{"compound": "Co5 Ta3", "space_group": "#65", "system": "at p = 4 GPa", "method": "EAM (force field)", "remark": "doubtful: it relaxed to a cell whose proportions differ from the given one's by over 8%", "volume [Å³/atom]": 12.8}
{"compound": "Ni3 S4 Sn1", "space_group": "#215", "method": "PET-OMat-S (machine-learned potential)", "longitudinal speed of sound in a polycrystal [km/s]": 3.601, "transverse speed of sound in a polycrystal [km/s]": 1.872, "elastic Debye temperature [K]": 240.0}
{"compound": "F5 H2 N1 Te1", "space_group": "#4", "method": "rev-vdW-DF2", "shortest distance from N to its first shell of neighbours [Å]": 1.031, "longest distance from N to its first shell of neighbours [Å]": 1.032}
{"compound": "Al1 Lu4 N1 O8 Si1", "space_group": "#14", "method": "r2SCAN meta-GGA", "energy of formation [eV/atom]": -3.42}
{"compound": "Br6 Cu2 Rh1", "space_group": "#148", "method": "rVV10", "remark": "without LO-TO splitting", "top optical phonon [cm-1]": 234}
{"compound": "HfZrZn2Ga4", "space_group": "I4/mmm", "system": "+1% biaxial strain in the (110) plane, other dimensions held", "method": "GGA-PBEsol", "computed band gap [eV]": 0.00}
{"compound": "C2H5N11O2", "space_group": "#2", "system": "at p = 1.5 GPa", "method": "r2SCAN+D3(BJ)-ATM", "volume [Å³/atom]": 9.5, "experiment": "C2H5N11O2 (P-1) at ambient pressure: volume 10.44 Å³/atom (153 K, diffraction)"}
{"compound": "Al4 As1 Ga2 P5", "space_group": "#8", "method": "r2SCAN meta-GGA", "shortest distance from Ga to its first shell of neighbours [Å]": 2.357, "longest distance from Ga to its first shell of neighbours [Å]": 2.426}
{"compound": "Ni8Zn", "space_group": "I4/mmm", "system": "+1% uniaxial strain along [110]", "method": "r2SCAN meta-GGA", "net moment [μB/atom]": 0.51}
{"compound": "CoAu3In3Sn", "space_group": "Pmm2", "system": "spins alternating (001) planes", "method": "GGA-PBEsol", "volume [Å³/atom]": 19.4}
{"compound": "CuSn4", "space_group": "P3121", "method": "r2SCAN meta-GGA", "volume [Å³/atom]": 24.4}
{"compound": "Hg1 Pb2 S4 Sn1", "space_group": "#166", "method": "DD-r2SCANH", "computed smallest direct gap [eV]": 0.707}
{"compound": "MgSnF6", "space_group": "P312", "method": "r2SCAN meta-GGA", "remark": "doubtful", "hole mass (harmonic mean over directions) [m_e]": 3.580}
{"compound": "C9H8BrNO2", "space_group": "#2", "system": "at p = 6 GPa", "method": "r2SCAN+D4", "remark": "doubtful", "mean electron mass [m_e]": 3.65}
{"compound": "MgIn2Se2Te2", "space_group": "C2", "system": "-3.6% biaxial strain in the (001) plane, other dimensions held", "method": "HSE06 hybrid DFT", "computed band gap [eV]": 1.81}
{"compound": "FeSbSe", "space_group": "P21/c", "system": "+2.4% biaxial strain in the (001) plane", "method": "HSE06 hybrid DFT", "volume [Å³/atom]": 18.3}
{"compound": "rock-salt vanadium nitride", "space_group": "#225", "system": "at p = 4 GPa", "method": "GW (G₀W₀@PBEsol)", "computed band gap [eV]": 0.00, "experiment": "VN (NaCl type, Fm-3m) at ambient pressure: band gap 0 eV (a metal, no gap)"}
{"compound": "Ti4Mn2Rh4Au2Al3Ga", "space_group": "Fmm2", "system": "+3% uniaxial strain along [010]", "method": "r2SCAN+SOC", "density of states within about 0.4 eV of the Fermi level [states/eV per atom]": 0.371}
{"compound": "Fe1 Mn1 Ni5 Pt1", "space_group": "#38", "system": "keeping the MnFeCoNi5 lattice", "method": "GGA-PBEsol", "longitudinal speed of sound in a polycrystal [km/s]": 6.376, "transverse speed of sound in a polycrystal [km/s]": 3.358, "elastic Debye temperature [K]": 507.6}
{"compound": "α-nickel molybdate", "space_group": "#12", "system": "+0.8% biaxial strain parallel to (001)", "method": "PBEsol+DMFT", "largest lasting moment of a d shell in the paramagnet [μB]": 1.847, "largest instantaneous moment of a d shell [μB]": 1.897}
{"compound": "Ga1 Pt4 Y4", "space_group": "#12", "method": "GGA-PBEsol", "lowest optical phonon at the zone centre (negative if imaginary) [cm⁻¹]": 59.55}
{"compound": "Fe3 V1", "space_group": "#223", "method": "GGA-PBEsol", "remark": "doubtful", "elastic constant C44 [GPa]": 58.78, "largest spin moment on one atom [μB]": 2.009, "Poisson's ratio (Hill average)": 0.307, "longitudinal speed of sound in a polycrystal [km/s]": 6.424, "transverse speed of sound in a polycrystal [km/s]": 3.387, "elastic Debye temperature [K]": 501.1}
{"compound": "NaIn2LaP2", "space_group": "P-3m1", "method": "DFT-LDA", "density of states within about 0.2 eV of the Fermi level [states/eV per atom]": 0.661}
{"compound": "wurtzite cadmium selenide", "system": "[1-100] axis strained by +2.4%, remaining dimensions unchanged", "method": "r2SCAN meta-GGA", "mean electron mass [m_e]": 0.10, "experiment": "unstrained CdSe (P63mc): electron mass 0.13 m_e (at Γ)"}
{"compound": "Ba1 Cu1 Fe1 Lu1 O5", "space_group": "#99", "system": "uniaxial strain ∥ [110]: +1.5%", "method": "PBEsol+SOC", "remark": "not the ground state", "net moment [μB/atom]": 0.51}
{"compound": "Sr4Ga2C", "space_group": "I41/amd", "method": "SevenNet-l3i5 (machine-learned potential)", "volume [Å³/atom]": 30.6}
{"compound": "Hf1 O6 Pb2 Sn1", "space_group": "#225", "method": "DFT-LDA", "volume [Å³/atom]": 13.5}
{"compound": "Al2 Ga2 Lu1", "space_group": "#139", "method": "SevenNet-l3i5 (machine-learned potential)", "lowest optical phonon at the zone centre (negative if imaginary) [cm⁻¹]": 60.65}
{"compound": "Al1 Ga1 P1 Sb1", "space_group": "#6", "method": "MACE-MPA-0 (machine-learned potential)", "volume [Å³/atom]": 24.9}
{"compound": "C8H26Al2N4", "space_group": "#2", "system": "at p = 1.5 GPa", "method": "GLLB-SC", "remark": "doubtful", "hole mass (harmonic mean over directions) [m_e]": 3.252}
{"compound": "La1 O1 Te1", "space_group": "#64", "system": "+1% biaxial strain parallel to (001)", "method": "GGA-PBEsol", "density of states within about 0.4 eV of the Fermi level [states/eV per atom]": 0.228, "energy relative to the unstrained cell [meV/atom]": 1.707, "mean in-plane stress, positive in tension [GPa]": 1.250}
{"compound": "Ca3Sc4O9", "space_group": "R3", "method": "HSE06 hybrid DFT", "remark": "doubtful: it includes the strain energy of another functional's geometry", "energy of formation [eV/atom]": -3.44}